Calculated properties

PbZn3Te4 (R3m); HSE06; volume 32.8 Å³ per atom
MgGa$_2$GeO$_6$ (R3, No. 146); WC; calculated band gap 2.68 eV
Ba$_2$LuPdO$_6$ (Fm$\bar{3}$m, No. 225); r²SCAN+rVV10; calculated band gap 0.00 eV
WFe$_5$ (P$\bar{6}$2m, No. 189); SevenNet-0 (machine-learned potential); volume 11.8 Å³ per atom
TiAl$_2$ (P6/mmm, No. 191); LDA; density of states within about 0.2 eV of the Fermi level 1.022 states/eV per atom; mean Fermi velocity 2.479 10⁵ m/s
MgCuSi (P4/nmm, No. 129); M06-SX; density of states within about 0.2 eV of the Fermi level 0.216 states/eV per atom
ZrPdGeSi (Pmn2$_1$, No. 31); HSE06; density of states within about 0.2 eV of the Fermi level 0.164 states/eV per atom
PdIn2 (I4/mcm), +1.6% biaxial strain in the (100) plane, other dimensions held; HSE06; lowest optical phonon at the zone centre (negative if imaginary) 73.10 cm⁻¹
Ca$_4$PNBr$_2$ (P2/m, No. 10); r2SCAN; density 3.190 g/cm³; mean distance to the nearest neighbour 2.696 Å; lattice constant a 6.896 Å; lattice constant b 3.961 Å; lattice constant c 7.340 Å; β of the conventional cell 108.6 °
LaPd$_3$Au$_2$ (P6/mmm, No. 191); PET-OMat-S (machine-learned potential); shear modulus (Hill average) 45.46 GPa; Young's modulus (Hill average) 121.0 GPa; elastic constant C11 178.4 GPa; elastic constant C12 91.18 GPa; elastic constant C13 76.07 GPa; elastic constant C33 231.3 GPa
Hf$_3$ZrN$_3$ (R3m, No. 160); r2SCAN; formation energy -1.65 eV per atom
In$_2$Sc$_3$P$_3$N$_2$ (C2/m, No. 12); PET-OMAD-S (machine-learned potential); bulk modulus 85 GPa
wurtzite CdTe, +3% equibiaxial strain in (11$\bar{2}$0); PBEsol (remark: without LO-TO splitting); highest zone-center phonon frequency 136 cm⁻¹ [experimental value: unstrained CdTe (F-43m): highest zone-centre phonon = 141 cm⁻¹ (Raman scattering)]
CaTiPt2In (I-4m2); PBEsol; calculated band gap 0.00 eV
CsZnSb (P$\bar{6}$m2, No. 187); PBEsol; mean electron effective mass 0.05 electron masses
CaTi$_2$Pt$_2$ (I4/mmm, No. 139); PET-OMat-S (machine-learned potential); shear modulus (Hill average) 35.46 GPa; Young's modulus (Hill average) 95.90 GPa; elastic constant C11 148.2 GPa; elastic constant C12 85.83 GPa; elastic constant C13 87.88 GPa; elastic constant C33 154.2 GPa
WSe$_3$ (Pm$\bar{3}$m, No. 221); r2SCAN; volume 29.7 Å³ per atom
Ca4SeTe3 (Cmmm), +3% uniaxial strain along [010]; r2SCAN; lattice constant a 8.842 Å; lattice constant b 12.92 Å; lattice constant c 4.414 Å; density 4.097 g/cm³; mean distance to the nearest neighbour 3.107 Å; shortest distance from Te to its first shell of neighbours 3.124 Å
In2NP (P3m1), +0.75% biaxial strain in the (0001) plane; PBEsol; volume 20.2 Å³ per atom
Zn$_5$S$_2$Se$_3$ (R3m, No. 160); r2SCAN; volume 21.4 Å³ per atom
Zr$_4$In (I4/m, No. 87); r²SCAN-L; volume 22.9 Å³ per atom
K2HgTe (Fm-3m); PET-OMat-S+D3(BJ) (machine-learned potential); bulk modulus 17 GPa
Ca2PtO4 (Pbam); HSE06; lowest optical phonon at the zone centre (negative if imaginary) 97.98 cm⁻¹
PdPt$_2$Bi$_2$ (R$\bar{3}$m, No. 166); SevenNet-0 (machine-learned potential) (remark: without LO-TO splitting); highest zone-center phonon frequency 133 cm⁻¹